First-principles data

When TiGeTe4 in Cmc21 is calculated with vdW-DF3-opt2, the energy of formation is -0.38 eV per atom. When CaSn<sub>4</sub>Te<sub>5</sub> (calcium tin telluride) in R-3m is calculated with r2SCAN+rVV10, the calculated Kane energy of the transition across the least direct gap is 0.52 eV. Measurements on Cu3PSe4 (Pmn21) find a band gap of 1.35 eV (optical band gap). We ran hybrid DFT (HSE06) on Cu3PSe4 in Pmn21 and found that its calculated band gap is 1.09 eV. When Sr2SeS in R-3m is calculated with AMSET without the carriers' screening of phonons (r2SCAN's bands fitted to HSE06's, with spin-orbit coupling), the share of polar phonons in the pure crystal's scattering of holes at 900 K is 98 %, the ratio of the best axis's peak power factor with holes at 900 K by AMSET to the worst axis's at that doping is 1.9, the peak power factor with holes at 900 K by AMSET along the best axis is 4.3 μW/(cm K²), the conductivity with 10¹⁹ holes per cm³ at 900 K by AMSET is 4 S/cm and the mobility with 10¹⁹ holes per cm³ at 900 K by AMSET is 2 cm²/(V s). We ran DFT (r2SCAN) on SrCuBi intermetallic in P6<sub>3</sub>/mmc and found that its net moment is 0.00 μB per atom. When SrCu<sub>2</sub>O<sub>2</sub> (strontium copper oxide) in I4<sub>1</sub>/amd is calculated with perturbation theory (r2SCAN+U), the electronic permittivity, as AMSET was given it is 5.1. When a (111) slab of HfPtAu intermetallic in P4/nmm is calculated with DFT (r2SCAN), the work function is 4.05 eV. We ran DFT (r2SCAN) on Y<sub>3</sub>CoO<sub>6</sub> (yttrium cobalt oxide) in R-3 (temperature: 300, grain: 20) and found that its lattice thermal conductivity along c at 300 K by the Boltzmann equation in r2SCAN is 9.27 W/(m K). When pyrochlore La2Hf2O7 in Fd-3m is calculated with G0W0@r2SCAN (with r2SCAN's spin-orbit coupling added), the calculated least direct gap by G0W0 with spin-orbit coupling is 6.42 eV and the calculated excess of the least direct gap over the band gap by G0W0 with spin-orbit coupling is 0.00 eV. We ran hybrid DFT (HSE06) on BaTh2S5 in P21/c and found that its calculated band gap is 2.58 eV. We ran DFT (r2SCAN) on Hf<sub>8</sub>C<sub>3</sub>N<sub>2</sub>(111) in C2/m and found that its surface energy is 2.32 J/m². We ran r2SCAN+rVV10 on AlSbO3 in R-3 and found that its shear modulus is 35 GPa and its Young's modulus is 86 GPa. When BaMgScF7 in #14 is calculated with r2SCAN+U, the shear modulus is 28 GPa and the Young's modulus is 73 GPa. We ran DFT (r2SCAN) on the (11-23) surface of Tm3CrO6 in R-3 (remark: may be polar) and found that its surface energy is 1.58 J/m². When SrCd2P2 in P-3m1 is calculated with r2SCAN with independent particles and HSE06's gap, at long wavelengths, the long-wave birefringence by independent particles is 0.069 and the long-wave refractive index by independent particles is 3.07. We ran DFT (r2SCAN) on Tb<sub>2</sub>Os<sub>2</sub>Al intermetallic in Immm and found that its ratio of the second-greatest to the greatest of the three principal plasma energies is 0.87, its share of sunlight that a flat surface absorbs is 43 %, its transmittance of daylight through a film 200 nm thick is 0.00 %, its plasmonic quality −ε1/ε2 at 555 nm is 0.00, its reflectance at 555 nm is 47 % and its contrast of the reflectance between polarisations at 555 nm is 7 points. We ran r2SCANh on tetragonal barium tungstate and found that its electronic permittivity is 3.17, its lowest optical vibration at Γ is 63 cm⁻¹ and its highest vibration at Γ, with the longitudinal shift is 955 cm⁻¹. When ordered Ga<sub>0.875</sub>Al<sub>0.125</sub>N(11-20) in P3m1 is calculated with DFT (r2SCAN), the surface energy is 2.03 J/m². When Ruddlesden-Popper Sr3Mo2O7 in I4/mmm is calculated with DFT (r2SCAN), the largest atomic moment is 0.82 μB, the magnetisation is 0.00 T, the size of the spin polarisation at Fermi level is 0.00 % and the lead of parallel spins over the best other order is -135 meV per magnetic atom. When MgZr<sub>2</sub> intermetallic in R-3m is calculated with phonons alone in r2SCAN, at 300 K, the mean free path of electrons at 300 K in r2SCAN, with any correction for spin-orbit coupling is 4.1 nm and the phonon-limited resistivity at 300 K in r2SCAN, with any correction for spin-orbit coupling is 57.74 μΩ cm. When Pd<sub>21</sub>Ge<sub>8</sub> (palladium germanide) in I4<sub>1</sub>/a is calculated with r2SCAN, with independent particles, the film's extinction coefficient k at 248 nm is 1.89 and the film's refractive index n at 248 nm is 1.67. We ran DFT (r2SCAN) on Cr<sub>2</sub>PrSi<sub>2</sub>C in P4/mmm and found that its energy of formation is -0.41 eV per atom. We ran hybrid DFT (HSE06) on AgCdGaS<sub>3</sub> (silver cadmium gallium sulfide) in Cm and found that its calculated least direct gap is 1.53 eV and its calculated band gap with spin-orbit coupling is 1.50 eV. When NaMnTiTe4(101) surface in #6 is calculated with DFT (r2SCAN), the surface energy is 0.23 J/m².